DFT results

Crystal, Space group, System, Functional, Remark, Theoretical bandgap [eV], experiment
BaFe2PAs, "I4mm, tetragonal", "+1.5% strain along [100], no Poisson relaxation", r²SCAN+rVV10, -, 0.00, -
wurtzite BP, -, +2% [11-20] uniaxial strain, r2SCAN, -, 0.99, "unstrained BP (adamantine, F-43m): band gap = 2.0 eV (300 K)"
MnRuZn4, "P4/mmm, tetragonal", -, HSEsol, doubtful: it relaxed to a cell whose proportions differ from the given one's by over 8%, 0.00, -
Ga3In2P4Sb, "Cm, monoclinic", -, HSE06, -, 1.38, -
MoN2F4, P-1, "+1.6% uniaxial strain along [100], other dimensions held", HISS, "doubtful: a control may not isolate what it is meant to, or may not be quite as described", 3.39, -
Cd3ZnS4, "R3m, rhombohedral", -, HSE06, -, 2.32, -
Ca3S2Te, P-3m1, -, DD-r²SCANH, -, 2.55, -
Cs2NiF6, "Fm-3m, cubic", -, HSE06, -, 4.43, -
MgCdZnS3, "R3m, rhombohedral", -, evGW0@PBEsol, -, 2.99, -
Zn2GeSiN4, "I-42m, tetragonal", -, PBEsol, -, 1.79, -
Hf2SnTe3H6, "Cm, monoclinic", -, LDA, -, 0.00, -
Zn7Se4S2Te, Cm, -, GLLB-SC, -, 1.61, -
In3PAs2, "I4/mmm, tetragonal", -, HSE06, -, 0.00, "In3PAs2 (alloy, F-43m): band gap = 0.7 eV (0 K, transmission edge and photoluminescence)"
MgSnP2, I-42d, +3.6% uniaxial strain along [110], HSE06, -, 1.95, -
MgGeN2, "I-42d, tetragonal", -2.4% isotropic strain within the (110) plane, HSE06, -, 4.15, "MgGeN2 (Pna21): band gap = 4.28 eV (film, optical transmittance)"
CdInSbSe, R3m, on the lattice of CdGaSbSe, HLE17, -, 0.40, -